Simulation summary

| compound | symmetry | system | theory | remark | result | measured |
|---|---|---|---|---|---|---|
| Cd2PbSiPAs3 | P1 | - | TASK | - | electron effective mass m* 0.06 m_0 | - |
| ScZrPd6 | P4/mmm | - | PET-OMat-S (machine-learned potential) | - | cell volume per atom 16.2 Å3/atom | - |
| Bi2AsS2 | C2/m | - | r2SCAN+D4 | doubtful: it includes the strain energy of another functional's geometry | E_form -0.32 eV/atom | - |
| MoNi | Pmma | - | DFT (r2SCAN) | - | cell volume per atom 12.9 Å3/atom | - |
| K2MgI4 | I4/mmm | - | BLYP | - | cell volume per atom 46.5 Å3/atom | - |
| WMoSi | Pmmn | - | DFT (r2SCAN) | - | cell length a 3.163 angstrom; b-axis lattice constant 4.184 angstrom; c-axis length 6.736 angstrom; crystallographic density D_x 11.47 g cm⁻³; mean nearest-neighbour distance 2.491 angstrom | - |
| TiAgZn | P-6m2 | - | DFT (r2SCAN) | without LO-TO splitting | top zone-centre optical mode 205 cm-1 | - |
| BaCa2Ag | P4/mmm | - | r2SCAN+SOC | - | near-Fermi-level density of states (DOS, window half-width ≈ 0.2 eV) 0.999 states/eV per atom; avg. Fermi velocity v_F 3.146 10⁵ m/s | - |
| In2PbBr6 | R3 | - | HSE06+D3 | - | computed band gap 2.86 eV | - |
| NaCu3SSe | P3m1 | - | hybrid DFT (HSE06) | - | θ_D from the mean sound velocity 140.7 K | - |
| ScTiB4 | Immm | - | DFT (PBEsol) | - | room-temperature resistivity 6.9 μΩ cm | - |
| CaRhCl6 | R-3m | - | DFT (r2SCAN) | - | E_form -1.35 eV/atom | - |
| RbLiSnCl6 | P312 | at 2 GPa | DFT (PBEsol) | - | cell volume per atom 26.5 Å3/atom | - |
| CsRbHgTe | F-43m | - | DFT (PBEsol) | without LO-TO splitting | top zone-centre optical mode 78 cm-1 | - |
| ZnGeAs2 (zinc germanium diarsenide) | R3m | - | DFT (r2SCAN) | - | crystallographic density D_x 5.250 g cm⁻³; mean nearest-neighbour distance 2.421 angstrom; cell length a 4.019 angstrom; c-axis length 19.52 angstrom; minimum distance from Zn to any other atom 2.388 angstrom | ZnGeAs2 (chalcopyrite, I-42d): density 5.32 g/cm³ |
| Ti (titanium) | P6/mmm | -2.4% uniaxial strain along [1-100] | spline MEAM (force field) | - | cell volume per atom 17.1 Å3/atom | unstrained Ti (P63/mmc): volume 17.66 Å³/atom (diffraction) |